formula & symmetry & case & expt. & functional & remark & result \\
\hline
Hf3V3Al6C10 & P-3m1 & (0001)-plane biaxial strain: -2.25% & - & r2SCAN & - & density of states within about 0.4 eV of the Fermi level 0.217 states/eV per atom \\
NaCrP2O7 & P21 & - & - & r2SCAN & - & largest spin moment on one atom 2.870 μB \\
K2NiF6 & Fm-3m & - & a = 8.11 Å (cubic) & PBEsol & - & density 3.187 g/cm³; mean distance to the nearest neighbour 2.026 Å; lattice constant a 8.056 Å; mean distance from the K site to its 12 nearest neighbours 2.857 Å \\
TiVS3Se & P3m1 & - & - & LDA (VWN) & - & density of states within about 0.2 eV of the Fermi level 0.605 states/eV per atom; spin polarisation near the Fermi level -16.65 %; largest spin moment on one atom 0.289 μB \\
cuprite-type Ag2O & - & - & - & MACE-MPA-0+D3(BJ) (machine-learned potential) & - & lowest optical phonon at the zone centre (negative if imaginary) 27.18 cm⁻¹ \\
TiWCP & P-6m2 & uniaxial [0001] strain of +0.5% & - & LAK & - & computed band gap 0.00 eV \\
Sb4Se3Te3 & P-1 & +2% biaxial strain in the (001) plane, other dimensions held & - & PBE+D3(BJ) & doubtful: it relaxed to a cell whose proportions differ from the given one's by over 8% & energy relative to the unstrained cell 6.956 meV/atom; mean in-plane stress, positive in tension 1.893 GPa \\
La6AlPb & P4/mmm & - & - & PET-OMat-S (machine-learned potential) & - & lowest optical phonon at the zone centre (negative if imaginary) 37.50 cm⁻¹ \\
NbPCl & P-6m2 & - & - & r2SCAN & doubtful: it includes the strain energy of another functional's geometry & formation energy -0.52 eV per atom \\
AuAlAsCl & P3m1 & - & - & rev-vdW-DF2 & - & volume 27.3 Å³ per atom \\
Sr2NbSnO6 & P4/mmm & - & - & PET-OMat-S (machine-learned potential) & - & volume 14.0 Å³ per atom \\
WMo5N6 & C2/m & uniaxial [010] strain of -2% & - & PBEsol & - & volume 9.7 Å³ per atom \\
hexagonal WSi2 & P6222 & - & WSi2 (I4/mmm): volume 13.48 Å³/atom (diffraction) & optB88-vdW & - & volume 13.8 Å³ per atom \\
rutile HfO2 & - & (001)-plane biaxial strain: +3% & unstrained HfO2 (phase not stated): density 10.2 g/cm³ & PBE & - & lattice constant a 5.022 Å; lattice constant c 3.187 Å; density 8.697 g/cm³; mean distance to the nearest neighbour 2.109 Å; shortest distance from O to its first shell of neighbours 2.109 Å; longest distance from O to its first shell of neighbours 2.170 Å \\
RuRh2CoAl4 & P4mm & (001)-plane biaxial strain: -1.5% & - & PBE & - & density of states within about 0.2 eV of the Fermi level 0.296 states/eV per atom; energy relative to the unstrained cell 6.357 meV/atom; mean in-plane stress, positive in tension -5.568 GPa \\
ordered AlAs0.5Sb0.5 & P-4m2 & (001)-plane biaxial strain: +1% & - & revPBE & - & volume 27.6 Å³ per atom \\